| formula | space group | system | theory | remark | volume [Å³/atom] | observed |
|---|---|---|---|---|---|---|
| Sn$_3$Bi$_2$ | Pn$\bar{3}$m | at 1 GPa | PET-MAD-S 1.6 (machine-learned potential) | - | 37 | - |
| ZnHgSeTe | Pmm2 | +1% (100) biaxial strain | PBE+D3 | - | 29 | - |
| K$_3$Cl$_2$Br | P$\bar{3}$m1 | - | GGA-PBEsol | - | 28 | - |
| Rb$_3$La$_2$P$_3$ | R$\bar{3}$m | - | GGA-PBEsol | - | 43 | - |
| BaNi$_2$P$_2$ | I4/mmm | - | revPBE | - | 19 | - |
| Sr2TiMnO6 | P4/mmm | - | GGA-PBEsol | not the ground state | 11 | - |
| SiO$_2$ | P4$_1$2$_1$2 | at 4 GPa | non-SCC DFTB (tight binding) | - | 11 | SiO2 (P41212) at ambient pressure: volume = 14.11 Å³/atom (10 K, diffraction) |
| BiAlSe$_3$ | R$\bar{3}$c | - | PET-MAD-S 1.6 (machine-learned potential) | - | 24 | - |
| RuCoGeSi | Pmn21 | - | GGA-PBEsol | - | 13 | - |
| Ti$_3$CoPd$_2$Ge$_3$ | Amm2 | - | MACE-MPA-0 (machine-learned potential) | - | 15 | - |
| Sr$_2$HfTiO$_6$ | Amm2 | -1.5% [010] uniaxial strain | MACE-MPA-0 (machine-learned potential) | - | 13 | - |
| LaBiAl2O6 | R32 | - | GGA-PBEsol | - | 11 | - |
| AlBSb2 | P3m1 | - | SevenNet-l3i5 (machine-learned potential) | - | 24 | - |
| Zn3P2O8 | C2/c | -2.4% uniaxial strain along [001] | MACE-MPA-0 (machine-learned potential) | - | 14 | unstrained Zn3P2O8 (C2/c): volume = 12.80 Å³/atom (diffraction) |
| Zn2Sn2P3As | C2 | -1% biaxial strain in the (010) plane | PET-MAD-S 1.6 (machine-learned potential) | - | 23 | - |
| ordered HgS$_{0.2}$Te$_{0.8}$ | R3m | - | DFT-LDA | - | 32 | - |
| Na$_3$PS$_2$Se$_2$ | P2$_1$ | - | GGA-PBEsol | - | 22 | - |
| Ge$_3$N$_4$ | P31c | +2% (0001) biaxial strain | r2SCAN meta-GGA | - | 13 | - |
| Mg4CuO5 | I4/mmm | +2% biaxial strain in the (001) plane | GGA-PBEsol | - | 10 | - |
| Zr$_2$TaCo$_2$Si$_3$ | Cmc2$_1$ | +0.8% (001) biaxial strain | GGA-PBEsol | - | 15 | - |
| Ag | I4/mmm | - | GFN1-xTB (tight binding) | - | 19 | Ag (Fm-3m): volume = 16.87 Å³/atom (diffraction) |
| LaB$_6$ | Pm$\bar{3}$m | - | DFT-LDA | - | 10 | volume = 10.26 Å³/atom (diffraction) |
| ZrMoN$_2$ | P$\bar{3}$m1 | - | GGA-PBE | - | 11 | - |
| InS | P6$_3$mc | - | SCAN | - | 28 | InS (Pnnm): volume = 23.29 Å³/atom (diffraction) |
| ordered MoS$_{0.5}$Se$_{1.5}$ | P$\bar{3}$m1 | -0.75% (0001) biaxial strain | DFT-LDA | - | 19 | - |
| In$_2$O$_3$ | C2/m | - | PET-MAD-S 1.6+D3(BJ) (machine-learned potential) | - | 13 | In2O3 (R-3c): volume = 12.61 Å³/atom (diffraction) |
| Li$_7$Mn$_4$CoO$_{12}$ | C2 | +2% (001) biaxial strain | PET-OMat-S (machine-learned potential) | not the ground state | 9 | - |
| tetragonal WSi2 | I4/mmm | -2.25% uniaxial strain along [100] | PET-OMAD-S (machine-learned potential) | - | 13 | unstrained WSi2 (I4/mmm): volume = 13.48 Å³/atom (diffraction) |
| KAgO | I4/mmm | - | GGA-PBEsol | - | 22 | volume = 22.40 Å³/atom (diffraction) |
| Ba$_2$AgSi$_3$ | Fddd | +2.4% [001] uniaxial strain | PET-OMat-S+D3(BJ) (machine-learned potential) | - | 26 | unstrained Ba2AgSi3 (Fddd): volume = 26.30 Å³/atom (diffraction) |
| LiBiZr$_2$Se$_6$ | Pmm2 | - | DFT-LDA | - | 28 | - |
| ordered WS$_{1.25}$Se$_{0.75}$ | P3m1 | -1% (0001) biaxial strain | PBE+D3(BJ) | - | 18 | - |